First-principles data

With GGA-PBEsol, we obtain for Al2AsPO8 [I-4] a cell volume per atom of 16.0 A^3/atom.
With GGA-PBE, we obtain for trigonal Ge₅Si₃ [P3m1] a cell volume per atom of 22.6 A^3/atom.
Calculations on orthorhombic AuTe₂Cl [Cmcm] (at 1.5 GPa) with GGA-PBE yield a cell volume per atom of 27.0 A^3/atom. Experimentally, AuTe2Cl (Cmcm) at ambient pressure has a volume of 26.16 Å³/atom (diffraction).
With DFT-LDA, we obtain for I-AuBr ((110) biaxial strain, ε = -1%) (remark: doubtful: it relaxed to a cell whose proportions differ from the given one's by over 8%) a cell volume per atom of 24.4 A^3/atom. In experiments on unstrained AuBr (I41/amd), the volume is 27.85 Å³/atom (diffraction).
Calculations on hexagonal ScNi₅ [P6/mmm] ((101̄0) biaxial strain, ε = +1.2%) with GGA-PBE yield a cell volume per atom of 13.1 A^3/atom. Experimentally, unstrained ScNi5 (P6/mmm) has a volume of 12.34 Å³/atom (diffraction).
With revPBE, we obtain for VNbS4 [Cmmm] a cell volume per atom of 19.4 A^3/atom.
Calculations on tetragonal PrMn₉In₂ [P4/mbm] with GGA-PBE yield a cell volume per atom of 15.4 A^3/atom.
With GGA-PBEsol, we obtain for KScTi2O6 [P4/mmm] a cell volume per atom of 11.3 A^3/atom.
With GGA-PBEsol, we obtain for Mg5S3Se2 [R3m] a cell volume per atom of 23.9 A^3/atom.
Calculations on wurtzite MnTe (at 3 GPa) with PET-OMat-S (machine-learned potential) yield a cell volume per atom of 29.8 A^3/atom. Experiment gives MnTe (P63/mmc) at ambient pressure a volume of 25.25 Å³/atom (diffraction).
With LAK, we obtain for Co2GaAl [P4/mmm] a cell volume per atom of 11.7 A^3/atom.
With GGA-PBEsol, we obtain for BiIn3O6 [R3] (+2% biaxial strain in the (0001) plane) a cell volume per atom of 13.7 A^3/atom.